Calculated properties

| formula | symmetry | system | theory | average volume per atom [Å³/atom] | measured |
|---|---|---|---|---|---|
| Y4Se5S | P-1 | - | PET-OMat-S (machine-learned potential) | 28.4 | - |
| SrLaAgSe3 (strontium lanthanum silver selenide) | Cmcm, orthorhombic | - | MACE-MPA-0 (machine-learned potential) | 28.2 | - |
| Ta2O5 (tantalum oxide) | Cmmm, orthorhombic | P2/m starting geometry | LDA | 13.6 | Ta2O5 (Pmmm): volume = 12.73 Å³/atom (diffraction) |
| intermetallic LiYAuTl | F-43m, cubic | - | PBEsol | 19.7 | - |
| ScGaO3 (scandium gallium oxide) | R32, rhombohedral | - | r2SCAN | 10.7 | - |
| intermetallic LaAuZnGa2 | I-4m2, tetragonal | - | HSE06 | 20.4 | - |
| Ca2ZnCdSi2 (calcium zinc cadmium silicide) | C2/m, monoclinic | - | PBEsol | 21.5 | - |
| Ba5Sb4O15 | P-3m1, trigonal | - | PBEsol | 14.3 | - |
| MgNaAsO4 | I-4, tetragonal | at a pressure of 20 GPa | r²SCAN+D3(BJ)-ATM+SOC | 11.1 | - |
| TaRe2MoP4 | P3m1 | - | optB86b-vdW | 14.7 | - |
| epsilon-SnAg3 | - | +0.75% [010] uniaxial strain | HISS | 19.0 | unstrained SnAg3 (Pmmn): volume = 18.49 Å³/atom (diffraction) |
| Ta2VC3 (tantalum vanadium carbide) | P4/nmm, tetragonal | - | PET-OMat-S (machine-learned potential) | 10.6 | - |
| Zr6C2N | P-31m, trigonal | - | HSE12s | 16.9 | - |
| CdSn2As2 (cadmium tin arsenide) | R-3m, rhombohedral | - | HSE06 | 24.6 | - |
| Zn3Cd2In2S8 (zinc cadmium indium sulfide) | F222, orthorhombic | (001)-plane biaxial strain: -2.4% | HSE06 | 22.9 | - |
| intermetallic MoRh2 | P6_3/mmc, hexagonal | - | HSE06 | 14.3 | - |